First-principles data

At the DFT-HSE06 level, the (100) surface of InSc$_2$YN$_4$ (I$\bar{4}$m2) (t$_{film}$ = 11.6 Å) shows a calculated minimum direct band gap of 1.959 eV.

At the DFT (LDA) level, Ga substituting for Sn in SnO (Pmmn) (under -1.6% of biaxial strain in the (100) plane, 12.5% Ga) shows a DOS near E$_F$ (about ±0.4 eV) of 0.129 states/eV per atom.

According to MACE-MPA-0 (machine-learned potential), neutral antisite Zn on the Cd sublattice in Zn$_3$CdO$_4$ (P3m1) (32-atom supercell, elemental reference states) has a ΔE$_f$ of -1.03 eV.

At the DFT-PBEsol level, Ta$_2$LiNaO$_6$ (R32) shows a V/N of 11.3 Å³/atom.

Measurements on the (110) surface of GaP (F-43m) find an electron affinity of 3.74 eV ((110) face, photoemission ionisation energy less the band gap). At the HSE06@PBE level, the (110) surface of gallium(III) phosphide (t$_{film}$ = 5.8 Å) shows an EA of 4.82 eV.

At the DFT-PBE level, a neutral Mg vacancy in MgGeN2 (R-3m) (28-atom cell) (remark: doubtful: the run may have ended in a false, metastable or unconverged electronic or spin state) shows a total spin moment m$_s$ of the cell of 2.022 Bohr magnetons and a highest spin magnetic moment among all atomic sites of 0.141 Bohr magnetons.

When WS2 (R3m) is measured, the smallest direct gap is 2.06 eV (3R, 77 K, A exciton transition energy, exciton binding not added). According to rev-vdW-DF2, 3R-WS2 (R3m) has a calculated minimum direct band gap of 1.876 eV.

As measured, ZrSi2 (Cmcm) has a = 3.706, b = 14.735, c = 3.672 Å (diffraction, on the paper's own axes) and a density of 4880 kg/m³ (orthorhombic). According to DFT-PBEsol, C49 zirconium disilicide has a unit-cell parameter a of 3.676 Å, a cell length b of 14.57 Å, a c-axis lattice parameter of 3.658 Å, a mass per unit volume of 4.995 g/cc, a mean nearest-neighbor separation of 2.567 Å and a min. internuclear distance of 2.412 Å.

According to DFT-PBE, MgZnSc4N4F4 (F-43m) (remark: doubtful) has a hole effective mass (harmonic mean over directions) of 3.061 m_0.

According to GW (G0W0@PBEsol), Al$_4$AsP$_3$ (P$\bar{4}$3m) has a calculated energy gap of 1.89 eV.

In experiments on the (110) surface of Au (Fm-3m), the work function is 5.16 eV ((110) face). At the DFT (LDA) level, the (110) surface of gold (t$_{film}$ = 17.2 Å) shows a work function φ of 5.45 eV.

According to PET-OMat-S (machine-learned potential), Ni2CuSn (Ama2) has a Voigt–Reuss–Hill shear modulus of 51.27 GPa, a modulus of elasticity (Hill average) of 137.8 GPa, a ν$_{VRH}$ of 0.344, a longitudinal sound velocity v$_l$ (polycrystalline) of 4.808 km s⁻¹, a v$_t$ (polycrystal) of 2.344 km s⁻¹ and a θ$_D$^el of 330.6 K.

At the DFT-PBEsol level, the (111) surface of Ag$_3$Ti (Pm$\bar{3}$m) (t$_{film}$ = 7.1 Å) shows a calculated energy gap of 0.00 eV.

At the PET-OMat-S (machine-learned potential) level, VTiSi$_2$ (Immm) shows a V/N of 13.8 Å³/atom.

Measurements on SiO2 (P42/mnm) find an optical gap of 8.75 eV (single crystal, 290 K, optical absorption threshold). At the HSE06@PBE level, low cristobalite (silicon dioxide) shows a calculated minimum direct band gap of 7.433 eV.

According to optB86b-vdW, a neutral Hf vacancy in HfC (I4/mmm) (under +1% of biaxial strain in the (001) plane, 32-atom cell, Hf-rich) (remark: doubtful: it includes the strain energy of another functional's geometry) has a ΔE$_f$ of 9.31 eV.